PBEsol run on anatase-type ZrO2 (I41/amd), (110) surface, 7.1 Å film finished: calculated band gap = 3.27 eV [measured: bulk ZrO2 (P21/c): band gap 5.5 eV]
r²SCAN0 run on TlInP2 (R3m) finished: calculated band gap = 0.80 eV